First-principles data

dicobalt carbide (Co2C) [Pnnm, #58] was studied in optB86b-vdW, where its DOS within ~0.2 eV of EF equals 0.961 states/eV per atom.

TiAuAg2 [I4/mmm] was studied in HSE (remark: doubtful: it relaxed to a cell whose proportions differ from the given one's by over 8%), where its DOS within ~0.2 eV of EF equals 0.405 states/eV per atom, its DOS spin polarization near EF equals 13.90 % and its maximum local spin moment equals 1.417 μB.

Within HSE, Ba2ScTiO6 [Fm-3m, #225] is found to have a DOS within ~0.2 eV of EF of 0.514 states/eV per atom.

TaCuNi [P6_3/mmc, #194] was studied in HSE, where its DOS within ~0.2 eV of EF equals 0.530 states/eV per atom.

Within HSE, SrLaO4 [Cm, #8] (+2.25% biaxial strain in the (100) plane, other dimensions held) is found to have a DOS within ~0.2 eV of EF of 0.425 states/eV per atom.

Within TASK, AgSn2 [I4/mcm] is found to have a DOS within ~0.2 eV of EF of 0.356 states/eV per atom.

Within HSE, Ti2IrAl3 [R-3m, #166] is found to have a DOS within ~0.2 eV of EF of 0.424 states/eV per atom, a VRH shear modulus G of 108.9 GPa, a Young's modulus (Voigt–Reuss–Hill average) of 267.0 GPa, an elastic constant C11 of 281.9 GPa, an elastic constant C12 of 85.68 GPa and an elastic constant C13 of 97.00 GPa.

Within GGA-PBEsol, SrPd2SiAs [I4mm, #107] (on the lattice of SrPd2SiP) is found to have a DOS within ~0.2 eV of EF of 0.438 states/eV per atom.

Within AM05, Zr2CdZn6 [P6/mmm, #191] is found to have a DOS within ~0.2 eV of EF of 0.504 states/eV per atom.

Within LDA (VWN), TiZnGa [P-6m2] is found to have a DOS within ~0.2 eV of EF of 0.448 states/eV per atom and an average band velocity magnitude at EF of 3.421 10⁵ m/s.

Co2FeSi [Fm-3m] (-2.4% uniaxial strain along [001]) was studied in HSE, where its DOS within ~0.2 eV of EF equals 0.114 states/eV per atom, its DOS spin polarization near EF equals 100 %, its maximum local spin moment equals 3.306 μB, its strain energy per atom equals 5.541 meV atom⁻¹ and its longitudinal stress in uniaxial tension (+) or compression (−) equals -6.354 GPa. In experiments on unstrained Co2FeSi (L2_1 full Heusler, Fm-3m), the ordered moment is 2.6 μB (for Fe, 300 K, XMCD at L2).

Within GGA-PBEsol, palladium diantimonide (PdSb2) [Fm-3m, #225] is found to have a DOS within ~0.2 eV of EF of 0.310 states/eV per atom and an average band velocity magnitude at EF of 6.970 10⁵ m/s.

Ca4GaSn [P4/mmm, #123] was studied in r²SCAN, where its DOS within ~0.2 eV of EF equals 0.974 states/eV per atom, its Drude plasma energy ħω_p averaged over directions equals 1.987 eV, its Drude ħω_p (ab-plane component) equals 2.351 eV, its ħω_p,c equals 0.888 eV, its direction-averaged resistivity scaling figure of merit (ρ0λ) equals 30.25 10⁻¹⁶ Ω m² and its product of resistivity and electron mean free path in the ab plane equals 23.17 10⁻¹⁶ Ω m².

Ti2AuC [R-3m, #166] was studied in r2SCAN+SOC, where its DOS within ~0.2 eV of EF equals 0.742 states/eV per atom and its average band velocity magnitude at EF equals 2.629 10⁵ m/s.

In5AsSb4 [R3m, #160] was studied in SG4, where its DOS within ~0.2 eV of EF equals 0.049 states/eV per atom.

V4Ni [C2/m, #12] was studied in LDA, where its DOS within ~0.2 eV of EF equals 1.118 states/eV per atom.

Within WC, WCoIr [Imm2] is found to have a DOS within ~0.2 eV of EF of 1.052 states/eV per atom, an average band velocity magnitude at EF of 3.128 10⁵ m/s, a DOS spin polarization near EF of -32.62 % and a maximum local spin moment of 0.910 μB.

Within OFR2, Nb2Cu [P21/m] (on the lattice of V2Cu) is found to have a DOS within ~0.2 eV of EF of 0.525 states/eV per atom.

Within r2SCAN+D3(BJ)-ATM, Mo5Nb3 [P4/mmm, #123] (on the lattice of Ta5Nb3) is found to have a DOS within ~0.2 eV of EF of 0.527 states/eV per atom.

PTeSe [C2/m, #12] was studied in GGA-PBEsol, where its DOS within ~0.2 eV of EF equals 0.352 states/eV per atom.

Within WC, TiNi2 [Fd-3m] is found to have a DOS within ~0.2 eV of EF of 1.337 states/eV per atom.

Pd2Ni3In3 [P-62m, #189] was studied in AM05, where its DOS within ~0.2 eV of EF equals 0.509 states/eV per atom.

Within MS-B86bl, Ge2SSeTe2 [Pm] is found to have a DOS within ~0.2 eV of EF of 0.057 states/eV per atom.

GaGe2Sb [I-42d, #122] was studied in N12, where its DOS within ~0.2 eV of EF equals 0.028 states/eV per atom.